Simulation summary

BEEF-vdW predicts that a film with its surfaces parallel to the (110) planes of PdSn (≈10-Å-thick layer) has a calculated band gap of 0.0 eV.
r2SCAN+SOC gives the (110) surface of TiTa4W5 in P4/mmm (4.5 Å film) (remark: doubtful: it includes the strain energy of another functional's geometry) a surface formation energy of 3.0 J/m^2.
r2SCAN gives a neutral Te vacancy defect (site 1 of 5) in Pb5Sn3Te8 in Cmmm (32-atom simulation cell) a calculated largest energy gap near the Fermi level of 0.600 eV and a calculated highest occupied to lowest unoccupied eigenvalue gap of 0.600 eV.
PBEsol predicts that Li substituting for Mn in MnFeCo3Ni3 in Pmmm (1 in 4) has a D(E) averaged from about 0.4 eV below to about 0.4 eV above EF of 1.224 states/eV per atom, a spin polarization near the Fermi level of -14.88 %, a total magnetic moment per cell of 39.74 μB and a max. atomic spin moment ms of 2.689 μB.
HSE06 gives Al substituting for Si (next to 1 Ir, 7 Nb and 1 Si) in Nb2IrSi2 in C2/m (1 in 12) a substitution energy of 0.8 eV.
LDA predicts that the (110) face of Ag8Ga in I4/mmm (12.1 Å thick film) (remark: doubtful: it includes the strain energy of another functional's geometry) has a surface formation energy of 1.3 J/m^2.
r2SCAN predicts that Sc substituting for Ta in Ta2O5 in Cmmm (1 in 12) has an a of 3.854 angstrom, a unit cell dimension b of 13.06 angstrom, a c lattice constant of 3.879 angstrom, a ⟨d⟩ from the doped site to its 6 NNs of 2.076 angstrom and a volume change per atom of 1.172 %.
HSE06 gives CuRh2O4 in Fd-3m (remark: doubtful: this method may have relaxed the cell to another structure than the given one) a D(E) averaged from about 0.4 eV below to about 0.4 eV above EF of 0.009 states/eV per atom and a max. atomic spin moment ms of 0.728 μB. Experimentally, CuRh2O4 (I41/amd) has an ordered moment of 0.56 μB (for Cu, reduced by quantum fluctuations, at 4 K, by neutron diffraction, on a powder).
HISS+SOC gives the (10-10) face of Cs2PbF6 in P-3m1 (11.1 Å thick film) a calculated minimum vertical band gap of 6.876 eV.
HSE06 predicts that LaYSn2Sb2O12 in P31m has a calculated band gap of 3.6 eV.
PBEsol gives Ir substituting for Cu in Cu3Sn in P63/mmc (1 in 18) (remark: doubtful) a substitution energy of 0.1 eV.
LDA predicts that an isolated sheet of VPt2S4Te2 in C2/m (1 layer thick) (remark: doubtful: the cells may differ in a second way, such as a distortion that only some of them made, so their differences needn't come from the stated change) has a work function of 5.2 eV.
r2SCAN+rVV10 gives a neutral Cu vacancy in NiCu in P63/mmc (36-atom cell) a D(E) averaged from about 0.4 eV below to about 0.4 eV above EF of 1.177 states/eV per atom.
r2SCAN gives Zn2In2PNO2 in Pm a formation energy per atom of -0.8 eV/atom.
HSE06 gives a neutral Po vacancy defect in La2PoH4 in R-3m (49-atom cell, μi = μi(pure element)) (remark: doubtful: it includes the strain energy of another functional's geometry) an E_form of 3.4 eV.
r2SCAN gives Ca4Cu8SiGeAs6 in I-42m a ρ_calc of 5.866 g/cm3, an average nearest-neighbor distance of 2.558 angstrom, an a of 5.776 angstrom, a c lattice constant of 20.69 angstrom, a mean Ge–neighbor distance (4 nearest neighbors) of 2.521 angstrom and a mean Si–neighbor distance (4 nearest neighbors) of 2.415 angstrom.
r2SCAN+D3(BJ)-ATM gives a neutral Cu vacancy (2-fold site) in BaH2Cu3V2O10 in C2/m (36-atom cell, from the pure elements) (remark: not the ground state) an E_form of 2.6 eV.
HSE06 predicts that the (001) face of VAlF5 in Immm (7.6 Å thick film) has an average nearest-neighbor distance of 1.814 angstrom, a distance between the top and bottom atomic planes of the slab of 7.315 angstrom and a minimum interatomic distance of 1.671 angstrom.
PBEsol gives In substituting for Cd (site 4 of 4) in CdZnO2 in Cm (1 in 8) an a of 22.83 angstrom, a unit cell dimension b of 3.387 angstrom, a c lattice constant of 5.931 angstrom, a ⟨d⟩ from the doped site to its 4 NNs of 2.088 angstrom and a volume change per atom of 0.431 %.
HSE06 predicts that the (100) face of Ta5Mo2 in I4/mmm (8.1 Å thick film) has a calculated band gap of 0.0 eV.
EAM (force field) predicts that the (001) face of Pt2AuAg8 in C2/m (12.2 Å thick film) has a surface formation energy of 1.7 J/m^2.
PET-OMat-S (machine-learned potential) gives Ca2SiTe3Se in Amm2 a highest Gamma-point phonon wavenumber of the calculated cell of 284.3 1/cm.
r2SCAN gives Ag3Cu3Sn2 in P4mm an a of 4.114 angstrom and a c lattice constant of 7.813 angstrom.
r2SCAN predicts that ordered Cd0.4Hg0.6Se0.4S0.6 in Cm has a cell volume per atom of 27 A^3/atom.
PET-OMat-S (machine-learned potential) predicts that the (010) face of TiPtGe2 in Pmc21 (6.4 Å thick film) has a surface formation energy of 1.3 J/m^2.
PBEsol predicts that the (100) face of CaPt3Si in I4mm (6.0 Å thick film) has a calculated band gap of 0.0 eV.
PBEsol predicts that the (110) surface of Ba2TbSbO6 in Fm-3m (6.0 Å film) has a surface formation energy of 1.4 J/m^2.
r2SCAN gives a Ge-for-In substitution in Mg2InPN4 in Pmn21 (on 1 of 8 sublattice sites) an a of 6.435 angstrom, a unit cell dimension b of 5.658 angstrom, a c lattice constant of 5.202 angstrom, a ⟨d⟩ from the doped site to its 4 NNs of 1.892 angstrom and a volume change per atom of -0.604 %.
AM05 gives a neutral Cs vacancy defect in Cs2BiCl5 in I4mm (32-atom cell, μi = μi(pure element)) (remark: doubtful: it includes the strain energy of another functional's geometry) an E_form of 4.7 eV.
PBEsol gives ordered La3AsSb0.5P0.5Bi in C2/m a formation energy per atom of -1.3 eV/atom.
HSE06 gives the (11-20) surface of Hf4AuGaN2 in P-6m2 (8.0 Å film) (remark: doubtful: the k-mesh, or the interpolation on it, may be too coarse) a D(E) averaged from about 0.2 eV below to about 0.2 eV above EF of 0.456 states/eV per atom.
PBEsol predicts that the (010) face of Ga5NPAs3 in Cm (5.7 Å thick film) has a CBM depth below vacuum of 4.7 eV.